First-principles data

MgCdZn2O4 [Pm] (-0.8% biaxial strain in the (001) plane) was studied in LDA, where its reciprocal of the direction-averaged inverse hole effective mass equals 0.419 m₀. Within PBEsol, ordered Hf0.5Zr0.5O2 [R-3m, rhombohedral] is found to have a theoretical band gap of 3.4 eV. the Cu-Pt compound CuPt7 [Fm-3m, cubic] (uniaxial [110] strain of -1%) was studied in PBE, where its theoretical band gap equals 0.0 eV. Nb6CN2 [P-31c, trigonal] was studied in PBEsol, where its average DOS within approximately ±0.4 eV of the Fermi level equals 0.367 states/eV per atom and its energy per atom referenced to the P312 atomic arrangement equals 0.068 meV atom⁻¹. MgCoNi2C (magnesium cobalt nickel carbide) [P4/mmm, tetragonal] (under +4.5% shear between [100] and [001]) was studied in LDA, where its total density of states (TDOS) at E_F equals 0.729 states/eV per atom, its strain energy equals 5.408 meV atom⁻¹ and its τ_shear equals 3.590 GPa. Within PBEsol, ordered CoAl0.5Ga0.5 [Fm-3m, cubic] (at the lattice parameters of Co2MnGa) is found to have an average nearest-neighbor distance ⟨d_NN⟩ of 2.439 angstrom and an Al-site bond length averaged over the 8 nearest neighbours of 2.439 angstrom. A nanosheet of ordered W0.5Mo0.5S2 was studied in revPBE, where its E_vac − E_VBM equals 5.7 eV. δ-WN [P-6m2, hexagonal] was studied in r2SCAN, where its V/N equals 10 Å^3/atom. As measured, it has a volume of 10.23 Å³/atom (diffraction). ordered In0.75Ga0.25P [P-43m, cubic] (uniaxial [111] strain of -2%) was studied in PBEsol, where its cell length a equals 5.747 angstrom, its D_calc equals 4.710 g/cm^3, its average nearest-neighbor distance ⟨d_NN⟩ equals 2.428 angstrom, its minimum first-shell coordination distance d_min of Ga equals 2.362 angstrom, its distance from Ga to its farthest first-shell neighbor equals 2.383 angstrom and its average strain perpendicular to the loading direction equals 0.469 %. Within GW (G0W0@LDA), wurtzite AlAs is found to have a theoretical band gap of 2.2 eV. As measured, AlAs (cubic, F-43m) has a band gap of 2.16 eV (indirect). the Fe-Pd compound FePd [R-3m, rhombohedral] (FM) was studied in PBEsol, where its cell length a equals 2.670 angstrom, its c lattice constant equals 12.87 angstrom, its D_calc equals 10.18 g/cm^3 and its average nearest-neighbor distance ⟨d_NN⟩ equals 2.641 angstrom. Within r2SCAN, CO2 [P4_2/mnm, tetragonal] (under an applied pressure of 9 GPa) is found to have a D_calc of 3.138 g/cm^3, an average nearest-neighbor distance ⟨d_NN⟩ of 1.450 angstrom and a smallest separation between any carbon atom and another atom of 1.450 angstrom. In experiments on CO2 (dry ice, Pa-3) at ambient pressure, the density is 1560 kg/m³, or 1.56 g/cm³.